Q: What does LDA give for the (010) surface of Al2GaSb3 (space group Imm2, no. 44) (13.0 Å thick film)?
A: The electron affinity is 4.19 eV.

Q: What does PBEsol give for the (110) surface of CuNi2Co (space group Pmm2, no. 25) (6.0 Å thick film)?
A: The surface energy is 2.14 J/m².

Q: What does r2SCAN+D3(BJ) give for a neutral interstitial Li atom (Li_i) in ordered AlTe0.5Se0.5 (space group R3m, no. 160) (28-atom host supercell) (remark: doubtful: the moment doesn't fit the electron count, so bands are partly filled on this k-mesh)?
A: The net spin moment of the cell is 0.705 μB and the largest spin moment on one atom is 0.011 μB.

Experimentally, Bi2O2Se (I4/mmm) has a volume of 18.49 Å³/atom (diffraction).
Task: estimate the PBEsol result for Bi2O2Se (space group I4/mmm).
Answer: volume 18.2 Å³ per atom

Q: What does PBE give for a neutral O-site vacancy (VO) (next to 1 Ge and 2 Si) in ordered Ge0.5Si0.5O2 (space group P21212, no. 18) (pure-element reservoirs, 24-atom supercell)?
A: The formation energy is 5.25 eV.

Q: What does PBE give for Ge-site Sb (SbGe) in ordered Si0.5Ge0.25Sn0.25 (space group R3m, no. 160) (biaxial ε∥ = -2.4% on (0001), 25% Sb)?
A: The density of states within about 0.4 eV of the Fermi level is 0.214 states/eV per atom.

Task: estimate the PBEsol result for Se-site I (ISe) in a sheet of HfSe2 (at an equibiaxial in-plane strain of -0.8%, 1 of every 24 replaced) (remark: doubtful).
Answer: substitution energy 0.16 eV

Q: What does PBE give for a neutral Ge-on-Sn antisite defect (GeSn) in ordered Sn0.5Ge0.5O2 (space group P21/c, no. 14) (24-atom host supercell)?
A: The mean outward shift of the defect site's first shell of neighbours is -0.101 Å and the largest shift of a host atom is 0.114 Å.

Task: estimate the PBE result for Zn2CdSSe2 (space group Cm, no. 8).
Answer: lattice constant a 13.57 Å, lattice constant b 4.065 Å, lattice constant c 5.797 Å, density 4.966 g/cm³, mean distance to the nearest neighbour 2.440 Å and β of the conventional cell 115.0 °

Task: estimate the r²SCAN result for Mn substituting for Mg (next to 2 Se and 2 Te) in Mg3SeTe2 (space group I-4m2) (6.67% Mn).
Answer: theoretical widest gap near the Fermi level 2.577 eV and theoretical gap between filled and empty levels 2.577 eV

Q: What does optB88-vdW give for a neutral Sb-site vacancy (VSb) (site 2 of 3) in BiSb3Te6 (space group Cm, no. 8) (pure-element reservoirs, 30-atom supercell)?
A: The formation energy is 1.91 eV.

Q: What does SCAN give for Cd2Al4S7O (space group R3m) (remark: doubtful: it includes the strain energy of another functional's geometry)?
A: The formation energy is -1.27 eV per atom.